Calculated properties

r²SCAN run on purple plague (AuAl2) in Fm-3m finished: lattice constant a = 6.010 Å, mass density = 7.677 g/cm³, average nearest-neighbor distance = 2.602 Å, smallest interatomic separation = 2.602 Å; vs measured: a = 6.01 Å (fluorite type), density 7.5 g/cm³ (C1)
PBE run on CsTlP2S6 in Imm2, #44, (100)-oriented surface, 7.1 Å film finished: conduction band minimum below the vacuum level = 3.72 eV
PET-OMat-S (machine-learned potential) run on Bi3SbSe3Te3, neutral missing Te atom (next to 5 Bi and 1 Sb) in a sheet, 20-atom cell, from the pure elements finished: formation enthalpy = 1.72 eV
PBEsol run on ordered Ta0.5Nb0.5Sb in Imm2, #44, Se substitutional on Sb (next to 4 Nb and 2 Ta), 5.56% Se finished: lattice constant a = 3.686 Å, b = 3.691 Å, c = 12.05 Å, mean distance between the dopant and its 6 nearest neighbours = 2.678 Å, relative change in volume per atom = -0.943 %
r²SCAN run on TiSnS3Se in P3m1 finished: calculated occupied-unoccupied gap = 0.171 eV
PBE run on Ge3As4 in P-43m, #215 finished: atomic volume = 24.1 Å³/atom
PBE run on Ga2Al3AsSb4 in Imm2 finished: E_form = -0.19 eV per atom
PBE+D3(BJ) run on ordered W0.25Mo0.75S0.25Se1.75 in P3m1, #156, Bi substitutional on Se (site 1 of 7), 1 in 21 finished: energy of substitution = 2.09 eV
PBEsol run on ruthenium nickel silicide (RuNi2Si6) in P-3m1, #164 finished: electronic density of states near the Fermi level (within about 0.4 eV) = 0.276 states/eV per atom
SCAN run on zinc arsenide (ZnAs) in Pbca, #61, (001)-oriented surface, 11.5 Å film finished: E_vac − E_VBM = 4.91 eV
PBEsol run on ordered Mg0.6Zn0.4O in C2/m, #12, Au substitutional on Zn, 1 in 6 finished: lattice constant a = 9.984 Å, b = 2.991 Å, c = 7.417 Å, mean distance between the dopant and its 6 nearest neighbours = 2.294 Å, relative change in volume per atom = 2.911 %
PBE run on Sr in Fm-3m finished: lattice constant a = 6.016 Å, mass density = 2.674 g/cm³, average nearest-neighbor distance = 4.254 Å, smallest interatomic separation = 4.254 Å; vs measured: a = 6.05 Å (fcc, 298 K), density 2.63 g/cm³ (FCC, 298 K)
PBEsol run on wurtzite MgO, neutral missing Mg atom, 36-atom cell finished: net spin magnetisation per cell = 2 μ_B, maximum atom-resolved spin moment = 0.317 μ_B
SCAN run on ordered Hf0.5Ti0.5WO4 in P2/m, #10 finished: electronic density of states near the Fermi level (within about 0.4 eV) = 0.509 states/eV per atom
rev-vdW-DF2 run on C38-type MnAlGe, (100)-oriented surface, 9.7 Å film finished: work function Φ = 4.75 eV
PET-OMat-S+D3(BJ) (machine-learned potential) run on HfSnS4 in P2/m, sheet, 2 layers finished: cleavage energy = 0.36 J/m2
PBE run on wurtzite GaN in P63mc, (10-10) surface, 11.2 Å film finished: conduction band minimum below the vacuum level = 4.20 eV; vs measured: electron affinity 4.06 eV ((10-10) face, scanning tunnelling spectroscopy in vacuum)
r²SCAN run on Ti4Co4SbAs3 in P-43m, Nb substituting for Ti (site 1 of 2), 1 in 8 finished: lattice constant a = 5.658 Å, mean distance between the dopant and its 4 nearest neighbours = 2.458 Å, relative change in volume per atom = 0.770 %
optB88-vdW run on ruthenium cobalt silicide (RuCoSi2) in P2_1, #4, (100)-oriented surface, 4.6 Å film (remark: doubtful: it includes the strain energy of another functional's geometry) finished: surface energy γ = 2.53 J/m2
r²SCAN run on Al2PAs in R-3m, (11-20) surface, 5.5 Å film finished: electronic density of states near the Fermi level (within about 0.2 eV) = 0.452 states/eV per atom
PBEsol run on ruthenium vanadium oxide (RuVO4) in Cmmm, #65 finished: electronic density of states near the Fermi level (within about 0.2 eV) = 0.574 states/eV per atom
PBEsol run on Sn2PbSi2Ge5 in C2, #5 finished: mean separation ⟨d⟩ between silicon and its 4 closest neighbors = 2.416 Å, mean separation ⟨d⟩ between lead and its 4 closest neighbors = 2.708 Å
LDA run on CoAl2 intermetallic in P-3m1, #164, neutral Al-on-Co antisite defect, 27-atom cell finished: electronic density of states near the Fermi level (within about 0.4 eV) = 0.639 states/eV per atom, net spin magnetisation per cell = 0.001 μ_B, maximum atom-resolved spin moment = 0.002 μ_B
PBEsol run on ordered TiW0.5Mo0.5Si2 in Pmm2, #25 finished: electronic density of states near the Fermi level (within about 0.4 eV) = 0.460 states/eV per atom